Calculated properties

Y5Nb2O12 (C2/m), +2% biaxial strain in the (001) plane, other dimensions held | PBEsol | electronic density of states near the Fermi level (within about 0.4 eV): 0.087 states/eV per atom | ⟨σ∥⟩ (tension positive): 7.051 GPa
trigonal silver technetium fluoride Ag2TcF6 (#164) | PET-MAD-S 1.6 (machine-learned potential) | cell volume per atom: 13 Å^3/atom
Zr6WSb2 (P-62m) | PBEsol (remark: without LO-TO splitting) | highest Γ-point phonon frequency: 213 cm-1
monoclinic C24H16 (#4), at 2 GPa | rVV10 (remark: doubtful) | harmonic mean of the directional hole effective masses: 2.259 m_e
orthorhombic Ti-Au compound TiAu3 (#59) | EAM (force field) (remark: without LO-TO splitting) | highest Γ-point phonon frequency: 187 cm-1
CaMnAl6 (P4/mmm) | LDA | lowest zone-center optical phonon frequency (negative if imaginary): 92.08 cm-1
cubic ordered KTa0.75Nb0.25O3 (#229), (111) in-plane biaxial strain of +2% | HSE06 | lattice parameter along the a axis: 8.040 Å | mass density: 6.294 g/cm³ | mean nearest-neighbour distance: 2.169 Å | distance from oxygen to the closest atom in its first coordination shell: 2.008 Å | longest O bond length in the first coordination shell: 2.012 Å | strain perpendicular to the (111) plane: -1.482 %
NpCuSbO (P4/nmm) | r2SCAN | magnetic moment per atom: 0.8 μB/atom
monoclinic palladium nickel germanide PdNiGe2 (#11), -3.6% strain applied along the [001] axis | r2SCAN | longest Pd bond length in the first coordination shell: 2.902 Å | average transverse strain: 1.337 %
tetragonal Ta-Pd-Cu compound Ta4PdCu (#123) | BLYP | cell volume per atom: 17 Å^3/atom
rhombohedral sodium bismuth titanium oxide NaBiTi2O6 (#146), (0001) in-plane biaxial strain of -1.2% | PBEsol | harmonic mean of the directional hole effective masses: 2.117 m_e | elastic strain energy: 3.709 meV atom⁻¹ | ⟨σ∥⟩ (tension positive): -4.094 GPa
tetragonal CsNa2AsO4 (#121) | r2SCAN | cell volume per atom: 17 Å^3/atom
tetragonal gold nickel arsenide Au5NiAs (#123) | MACE-MPA-0 (machine-learned potential) | cell volume per atom: 18 Å^3/atom
rhombohedral nickel oxide NiO (#166) | TM | me*: 0.98 m_e
MgMoF6 (P-31c), -0.8% biaxial strain in the (0001) plane | HSE12s | calculated band gap: 2.8 eV
Cd2Sn3ZnO6 (P4mm) | HSE06 | calculated direct band gap: 1.642 eV
hexagonal titanium copper telluride Ti6CuTe2 (#189) | PBEsol | electronic density of states near the Fermi level (within about 0.2 eV): 0.704 states/eV per atom
orthorhombic CuAsTe3 (#36) | PBEsol | lattice parameter along the a axis: 4.218 Å | unit cell dimension b: 18.61 Å | c-axis length: 6.948 Å | mass density: 6.347 g/cm³ | mean nearest-neighbour distance: 2.639 Å
In2Al3P5 (R3m) | PET-OMat-S (machine-learned potential) | lowest zone-center optical phonon frequency (negative if imaginary): 43.15 cm-1
rhombohedral CBrN (#160) | rVV10 | me*: 0.85 m_e
PbTa5C3Ge3 (P3m1) | PBEsol | electronic density of states near the Fermi level (within about 0.4 eV): 0.591 states/eV per atom
α-Mg2C3, at 3 GPa | HSE06 | me*: 0.44 m_e
monoclinic In3Al3As4P2 (#8) | PET-OMAD-S (machine-learned potential) | lowest zone-center optical phonon frequency (negative if imaginary): 44.02 cm-1
rhombohedral barium scandium iron oxide BaSc2FeO6 (#148) | HSE03 | largest on-site spin moment: 2.032 μB
RaSb2O6 (P-31m) | PET-MAD-S 1.6 (machine-learned potential) (remark: without LO-TO splitting) | highest Γ-point phonon frequency: 633 cm-1
orthorhombic Pt-Ga-Pb compound Pt10GaPb (#47) | LDA (remark: doubtful: it includes the strain energy of another functional's geometry) | formation energy per atom: -0.1 eV/atom
LuScS2 (P-3m1) | r2SCAN | electronic density of states near the Fermi level (within about 0.4 eV): 0.359 states/eV per atom
Li2O (Pnma) | LDA | calculated band gap: 5.8 eV; vs experiment: Li2O (Fm-3m): band gap = 8.0 eV
BaHfAs2O8 (C2/m) | mBEEF | calculated band gap: 4.7 eV
tetragonal W-Ru-Ni-Al compound WRu2Ni3Al4 (#99), +3% strain applied along the [110] axis | PET-OMat-S (machine-learned potential) | elastic strain energy: 7.730 meV atom⁻¹ | longitudinal stress in uniaxial tension (+) or compression (−): 6.348 GPa
monoclinic ZrSn2S4Se2 (#12), (001) in-plane biaxial strain of +1.5% | r2SCAN0 | calculated direct band gap: 2.190 eV
monoclinic C5H11NO2 (#14), at 4 GPa | HSE06+D3(BJ) | calculated direct band gap: 7.520 eV | harmonic mean of the directional hole effective masses: 3.342 m_e